Computed values

Formula & Symmetry & Case & Functional & Remark & Result & measured \\
\hline
HfTaC2 & P4/mmm & - & DFT-PBEsol & - & average DOS within approximately ±0.4 eV of the Fermi level 0.241 states/eV per atom & - \\
CoAl2 & P-3m1 & gallium-for-aluminum substitution, 5.56% Ga doping & DFT (LDA) & - & average DOS within approximately ±0.4 eV of the Fermi level 0.675 states/eV per atom; spin polarization near the Fermi level -8.62 %; total spin magnetic moment of the cell 2.796 Bohr magnetons; maximum site-projected spin moment 0.354 Bohr magnetons & - \\
Ni (nickel) & - & - & DFT (LDA) & - & average DOS within approximately ±0.4 eV of the Fermi level 1.555 states/eV per atom; spin polarization near the Fermi level -72.13 %; maximum site-projected spin moment 0.649 Bohr magnetons & ordered moment = 0.6 μB (for Ni, reduced to saturation at 0 K) \\
TaWCo6 & P-6m2 & - & DFT-r2SCAN & - & average DOS within approximately ±0.4 eV of the Fermi level 0.820 states/eV per atom & - \\
Zr2AlAsTe2 & P-4m2 & Ge substituting for As, 25% Ge & r2SCAN+rVV10 & - & average DOS within approximately ±0.4 eV of the Fermi level 0.210 states/eV per atom & - \\
ordered In0.5Ga1.5NAs & Amm2 & neutral nitrogen vacancy (next to 4 Ga), 32 atoms/cell & DFT-PBE & doubtful: the average over energy may be far from the value at the Fermi level itself, and can even change the other way & average DOS within approximately ±0.4 eV of the Fermi level 0.184 states/eV per atom & - \\
MoReS2Te2 & Imm2 & neutral S-on-Mo antisite, 24-atom cell & DFT-r2SCAN & - & average DOS within approximately ±0.4 eV of the Fermi level 0.382 states/eV per atom & - \\
AlIr & R-3m & neutral aluminum vacancy, 32 atoms/cell & DFT-r2SCAN & - & average DOS within approximately ±0.4 eV of the Fermi level 0.489 states/eV per atom & - \\
NaCl-type hafnium carbide & - & tungsten-for-hafnium substitution, 25% W doping & DFT-PBE & - & average DOS within approximately ±0.4 eV of the Fermi level 0.286 states/eV per atom & - \\
TaW2N3 & P31c & neutral tantalum vacancy, 36 atoms/cell & DFT-PBE & - & average DOS within approximately ±0.4 eV of the Fermi level 0.365 states/eV per atom & - \\
rock-salt indium nitride & - & - & DFT-PBE & doubtful & average DOS within approximately ±0.4 eV of the Fermi level 0.039 states/eV per atom & - \\
TiWAl4 & Fdd2 & - & DFT-PBEsol & - & average DOS within approximately ±0.4 eV of the Fermi level 0.595 states/eV per atom & - \\
L12 AlFe3 & Pm-3m & neutral iron-on-aluminum antisite defect, 32 atoms/cell & DFT-PBEsol & - & average DOS within approximately ±0.4 eV of the Fermi level 0.877 states/eV per atom; spin polarization near the Fermi level -21.63 %; total spin magnetic moment of the cell 56.5 Bohr magnetons; maximum site-projected spin moment 2.417 Bohr magnetons & - \\
GeSSe & P-3m1 & indium-for-germanium substitution (next to 6 Se), 12.5% In doping & r2SCAN+D3(BJ) & - & average DOS within approximately ±0.4 eV of the Fermi level 0.194 states/eV per atom & - \\
Na2Zn2AsSb & P4mm & neutral Zn-on-Na antisite (9-fold site), 24-atom cell & DFT-PBEsol & - & average DOS within approximately ±0.4 eV of the Fermi level 0.173 states/eV per atom & - \\
Rh2Bi & Fm-3m & aluminum-for-bismuth substitution, site fraction 1/8 & DFT-r2SCAN & - & average DOS within approximately ±0.4 eV of the Fermi level 0.614 states/eV per atom & - \\